{"compound": "rhombohedral MgSrSe2", "space_group": "R-3m", "system": "+0.5% (0001) biaxial strain", "method": "DFT-r2SCAN", "lattice constant a [Å]": 4.172, "lattice constant c [Å]": 20.31, "density [g/cm³]": 4.390, "mean distance to the nearest neighbour [Å]": 2.885, "shortest distance from Se to its first shell of neighbours [Å]": 2.821, "longest distance from Se to its first shell of neighbours [Å]": 3.079}
{"compound": "Pb3CdSn2S6", "space_group": "Amm2", "method": "DFT-HSE06", "calculated smallest direct gap [eV]": 0.456, "hole mass (harmonic mean over directions) [m_e]": 0.208}
{"compound": "cubic InSrBa", "space_group": "F-43m", "method": "AM05", "remark": "without LO-TO splitting", "highest zone-center phonon frequency [cm-1]": 92}
{"compound": "hexagonal In3ScO6", "space_group": "P-6m2", "method": "DFT-HSE06", "calculated band gap [eV]": 2.84}
{"compound": "trigonal Ga2ZnAu2La", "space_group": "P-3m1", "method": "DFT-HSE06", "calculated band gap [eV]": 0.00}
{"compound": "CdMg4O5", "space_group": "I-4m2", "system": "+6.75% shear strain between [001] and [100]", "method": "DD-r²SCANH", "calculated smallest direct gap [eV]": 4.825}
{"compound": "rhombohedral MoSbF6", "space_group": "R-3", "method": "DFT-HSE06", "remark": "doubtful: it relaxed to a cell whose proportions differ from the given one's by over 8%", "formation energy [eV/atom]": -2.38}
{"compound": "cubic RuMnTa2", "space_group": "Fm-3m", "method": "RPA@PBEsol", "remark": "doubtful: it includes the strain energy of another functional's geometry", "formation energy [eV/atom]": -0.27}
{"compound": "orthorhombic MgCa2PAs", "space_group": "Cmc2_1", "method": "r²SCAN+D3(BJ)", "mean electronic relative permittivity": 7.421, "long-wavelength refractive index (mean over directions)": 2.724}
{"compound": "orthorhombic Au8Mn3Ti", "space_group": "Immm", "method": "DFT-r2SCAN", "formation energy [eV/atom]": -0.35}
{"compound": "hexagonal Lu2CN2O2", "space_group": "P6_3/mmc", "method": "DD-RSH-CAM", "calculated smallest direct gap [eV]": 6.271}
{"compound": "MoCuAl", "space_group": "Fmmm", "method": "BLYP", "volume [Å³/atom]": 15.2}
{"compound": "rhombohedral SnTiZn2O6", "space_group": "R3", "system": "constrained to the Zn2HfSnO6 lattice", "method": "SevenNet-0+D3(BJ) (machine-learned potential)", "lowest optical phonon at the zone centre (negative if imaginary) [cm⁻¹]": 83.11}
{"compound": "rhombohedral InPd", "space_group": "R-3m", "method": "DFT-r2SCAN", "density of states within about 0.2 eV of the Fermi level [states/eV per atom]": 0.380, "mean Fermi velocity [10⁵ m/s]": 8.636, "Drude plasma energy (mean over directions) [eV]": 7.179, "Drude plasma energy (in the basal plane) [eV]": 6.437, "Drude plasma energy (along c) [eV]": 8.470, "resistivity times mean free path, ρλ (mean over directions) [10⁻¹⁶ Ω m²]": 10.01}
{"compound": "triclinic Hg6S2Te3Se", "space_group": "P1", "method": "DFT-PBEsol", "shear modulus (Hill average) [GPa]": 13.97, "Young's modulus (Hill average) [GPa]": 38.21, "highest zone-centre vibration of the computed cell [cm⁻¹]": 255.3, "energy of mixing from Hg3SSe2 and Hg3STe2 in the Cmc21 structure [meV/atom]": 2.925, "Poisson's ratio (Hill average)": 0.367, "longitudinal speed of sound in a polycrystal [km/s]": 2.903}
{"compound": "tetragonal calcium tungsten oxide", "space_group": "I4_1/a", "expt.": "volume 13.04 Å³/atom (298 K, diffraction)", "method": "DFT-r2SCAN", "volume [Å³/atom]": 13.0}